First-principles data

- MnFe2Ni in P3m1: MEAM (force field) V/N 11.7 Å³ per atom
- MoRuCoAl9 in R3, Ni_{Co} defect, 1 of 4 replaced: r2SCAN+rVV10 electronic density of states near the Fermi level (within about 0.4 eV) 0.269 states/eV per atom, electron spin polarization in an energy window around EF -20.55 %, largest local spin magnetic moment μ_spin 1.317 Bohr magnetons
- BaSrSiO4 in P21/m, neutral Sr vacancy, 28-atom cell, from the pure elements: HSE06 (remark: doubtful: it includes the strain energy of another functional's geometry) E_f 9.38 eV
- lithium orthotantalate in I-43m: SCAN calculated bandgap energy 5.06 eV [measured: Li3TaO4 (alloy, Fm-3m): band gap 4.65 eV]
- Ba2Pd3AuSn4 in P-4m2, V_{Sn}[0] defect (site 1 of 3), vs. pure elements, 30 atoms/cell: r2SCAN E_f 1.77 eV
- Sc4Ru2ZnGa in R-3m: HSE06 (remark: doubtful: it includes the strain energy of another functional's geometry) formation energy from the elements -0.65 eV atom⁻¹
- Ta4N5, (100) film, about 14 Å thick: PBEsol vacuum work function 3.15 eV
- delafossite LaCuO2, Nb_{Cu} defect, 1 of 8 replaced: BLYP net spin magnetic moment per cell 2 Bohr magnetons, largest local spin magnetic moment μ_spin 1.734 Bohr magnetons